Within HSE06@PBE, HfSn₃O₈ (Pmmm) (biaxially strained by +4.5% in the (010) plane, cell otherwise fixed) is found to have a computed smallest direct gap of 2.408 eV. defect chalcopyrite zinc thiogallate (biaxial ε∥ = -2%, (001) plane) was studied in PBEsol, where its electron effective mass m* equals 0.21 m0. Within PBEsol, YAlN₂ (R-3m) is found to have a mass density of 5.288 g/cm³, an average nearest-neighbor distance of 2.219 Å, an a of 3.180 Å, a lattice constant c of 30.95 Å and a ⟨dNN⟩ (Y site, 6-fold coordination) of 2.341 Å. Mg2ZnO3 (C2/m) (-1% biaxial strain in the (001) plane) was studied in PBEsol, where its cell volume per atom equals 9.4 Å³ per atom. Within PBEsol, CaSnO3 (R-3) (-0.5% uniaxial strain along [0001]) is found to have a cell volume per atom of 13.3 Å³ per atom. In experiments on unstrained CaSnO3 (R-3), the volume is 13.29 Å³/atom (diffraction). β-NaFeO2-type zinc germanium nitride was studied in PBEsol, where its computed smallest direct gap equals 1.845 eV. When it is measured, the band gap is 3.2 eV (powder, diffuse reflectance at room temperature). Cs₂TeSe₂ (Cmc2₁) (ε_[010] = -0.8%, uniaxial) was studied in PBE, where its maximum first-shell bond length around cesium equals 4.215 Å and its mean transverse strain ε_trans equals 0.251 %. Al4Se3S (P3m1) (+0.8% biaxial strain in the (0001) plane) was studied in GW (G₀W₀@PBE), where its computed band gap equals 2.07 eV. PbCNi₃ (Pm-3m) was studied in r²SCAN, where its computed band gap equals 0.00 eV. Cu₆V₂O₇ (P2₁/c) was studied in r²SCAN, where its net magnetic moment μ equals 0.13 Bohr magnetons per atom. TaRh₂CuAl₈ (Cmmm) was studied in MACE-MPA-0 (machine-learned potential), where its shear modulus (VRH average) equals 52.46 GPa and its VRH-averaged elastic modulus E equals 136.8 GPa. NaPb (Pm-3m) was studied in optB88-vdW, where its cell volume per atom equals 28.9 Å³ per atom. Experimentally, NaPb (I41/acd) has a volume of 31.04 Å³/atom (diffraction). Within PET-OMAD-S (machine-learned potential), TaC (tantalum carbide) (P6₃mc) (initialized in form 2 of P63mc) is found to have a cell volume per atom of 13.8 Å³ per atom. In the lab, TaC (Fm-3m) shows a volume of 11.04 Å³/atom (diffraction). Within r²SCAN0, YNbO₄ (yttrium niobate) (Pmn2₁) is found to have a computed band gap of 5.15 eV. Experimentally, YNbO4 (monoclinic fergusonite, C2/c) has a band gap of 4.55 eV (powder, UV-vis diffuse reflectance). Within MACE-MPA-0 (machine-learned potential), HfZr₂CN₂ (P3m1) is found to have a ΔHf of -1.53 eV/atom. Within PBEsol, CrTiSiN (R3m) (biaxially strained by +2% in the (0001) plane, cell otherwise fixed) is found to have an average DOS within approximately ±0.2 eV of the Fermi level of 0.895 states/eV per atom, an average electron speed at the Fermi level of 2.187 10⁵ m/s, a spin polarization ratio near the Fermi energy of 4.98 %, a maximum local spin moment of 0.679 Bohr magnetons, a strain energy of 9.604 meV atom⁻¹ and an average in-plane stress (tensile positive) of 7.131 GPa.